DFT results

Calculations on Lu2 Nb1 O8 Ta1 in P2, monoclinic with r2SCAN+D3(BJ) yield an electron band mass of 4.28 m₀.
Calculations on rock-salt ZrN in Fm-3m (-0.8% biaxial strain in the (110) plane) with r²SCAN yield a ρ(300 K) of 13.8 μΩ·cm. Experiment gives unstrained ZrN (NaCl type, Fm-3m) a resistivity of 13.6 μΩ cm (298 K).
Calculations on Pt4Pd3Si in I4/mmm (+3.38% shear strain between [110] and [001]) with r²SCAN yield an average nearest-neighbour interatomic distance of 2.653 angstrom, a shortest Pt–neighbor distance in the first coordination shell of 2.619 angstrom and a maximum distance from Pt to its first-shell neighbors of 2.858 angstrom.
Calculations on Pd3 Sc2 Y1 in P4/mmm, tetragonal with rev-vdW-DF2 yield a DOS near EF (about ±0.2 eV) of 0.663 states/eV per atom.
With r²SCAN, we obtain for Co1 Gd1 Si1 in P4/nmm, tetragonal a net spin moment of 2.52 μB/atom.
With HSE, we obtain for C1 Mg1 N2 in R-3m, rhombohedral a calculated direct band gap of 5.929 eV.
Calculations on Al1 Ba1 Pt4 in F-43m, cubic with r²SCAN yield a density of 13.61 g/cm3, an average nearest-neighbour interatomic distance of 2.872 angstrom, a lattice parameter a of 7.725 angstrom and a mean distance d_avg of the 16 nearest atoms from the Al site of 3.236 angstrom.
With vdW-DF-cx, we obtain for Li1 Os1 Pb1 V1 in F-43m, cubic a lowest zone-center optical phonon frequency (negative if imaginary) of 156.5 1/cm.
Calculations on CsAuMgTe2 in Cmme with r2SCAN+rVV10 (remark: doubtful) yield a directionally averaged hole effective mass (harmonic mean) of 0.644 m₀.
Calculations on O3 Sn1 Sr1 in R-3, rhombohedral with GGA-PBEsol yield a volume of 14.6 Å³/atom. Measurements on O3 Sn1 Sr1 (Pnma) find a volume of 13.13 Å³/atom (diffraction).
With GGA-PBEsol, we obtain for Ti3MoSi2 in P-3m1 (on the lattice of Ti3MoAl2) a (ρλ)_c of 10.58 10⁻¹⁶ Ω m².
Calculations on Al1 N3 Si1 Zn1 in P2_1, monoclinic with HSE yield a mean distance d_avg of the 5 nearest atoms from the Zn site of 2.238 angstrom.